rev-vdW-DF2 gives Ta4Se7S (space group Pm, No. 6) an E_form of -0.9 eV/atom.

mTASK predicts that a (100) surface slab of MgSnP (thickness t ≈ 9 Å (ordered-cell indices), Ca substitution at the outermost Mg sites) has a theoretical band gap of 0.0 eV.

GGA-PBEsol gives Mn4GaAl5 (space group C2/m, No. 12) a density of states within about 0.2 eV of the Fermi energy of 0.575 states/eV per atom, a DOS spin polarization near EF of -14.15 %, a polycrystalline shear modulus in the Voigt-Reuss-Hill approximation of 72.39 GPa, a Hill-averaged Young's modulus of 180.1 GPa, a maximum spin magnetic moment on a single atom of 2.273 Bohr magnetons and a Hill-averaged Poisson ratio of 0.244.

GGA-PBEsol predicts that IrPTe(001) surface (space group Pbca, No. 61) (thickness t = 12.2 Å) has a valence band maximum below the vacuum level of 5.0 eV.

HISS gives a neutral H interstitial in SrMg3Ag2 (space group P6/mmm) (36-atom cell) a density of states within about 0.4 eV of the Fermi energy of 0.406 states/eV per atom.

v2-sregTM predicts that paramelaconite (Cu4O3) has a density of states within about 0.4 eV of the Fermi energy of 0.276 states/eV per atom, a DOS spin polarization near EF of 7.73 % and a maximum spin magnetic moment on a single atom of 0.535 Bohr magnetons. As measured, it has an ordered moment of 0.46 μB (single crystal, for Cu, single-crystal neutron diffraction).

PBEsol+DMFT gives AgMnBr3(110) surface (space group C2/m, No. 12) (thickness t = 11.5 Å) a largest local d moment surviving at long times in the paramagnet of 4.881 Bohr magnetons and a largest instantaneous d-shell magnetic moment of 4.893 Bohr magnetons.

GGA-PBEsol gives the (010) surface of MnFe3PtNi3 (space group Imm2) (9.0 Å film) a theoretical band gap of 0.0 eV.

GGA-PBEsol predicts that CrSnO4(100) surface (space group I-4m2, No. 119) (thickness t = 3.8 Å) has a net spin moment of 0.3 μB/atom.

GGA-PBEsol gives MnAgIn2Se2S2 (space group Fmm2, No. 42) a crystallographic density Dx of 5.061 g/cc, an average nearest-neighbor distance ⟨dNN⟩ of 2.445 angstrom, a lattice parameter along the a axis of 8.298 angstrom, a unit-cell parameter b of 8.544 angstrom, a length of lattice vector c of 11.38 angstrom and an average distance from Se to its 4 nearest neighbors of 2.599 angstrom.

HSE predicts that the (10-10) surface of BaTiV2O8 (space group P-3m1) (4.8 Å film) has a theoretical direct band gap of 1.115 eV.

HSE gives an Au_W center in strontium tungstate (space group C2/c, No. 15) (1 out of 4) a theoretical HOMO-LUMO gap of 1.476 eV, a M_tot per cell of 3 Bohr magnetons and a maximum spin magnetic moment on a single atom of 0.736 Bohr magnetons.

MACE-MPA-0 (machine-learned potential) predicts that a neutral Al-on-B antisite (site 4 of 4) in AlB4P3As2 (space group R3m) (70-atom cell, from the pure elements) has a formation energy E_f of 0.1 eV.

HSE predicts that a neutral Zn_i center in Mg2Zn3S3Te2 (space group R3m, No. 160) (30-site supercell) has a max. displacement of host atoms of 0.250 angstrom.

HSE predicts that a (10-10) film of YCuPb (about 8 Å thick, with Ni for the outermost Cu) has a density of states within about 0.2 eV of the Fermi energy of 0.528 states/eV per atom.

PET-OMat-S (machine-learned potential) gives TaNb6Co6 (space group R-3m, No. 166) (remark: without LO-TO splitting) a maximum zone-center phonon frequency (no LO-TO splitting) of 301 cm^-1.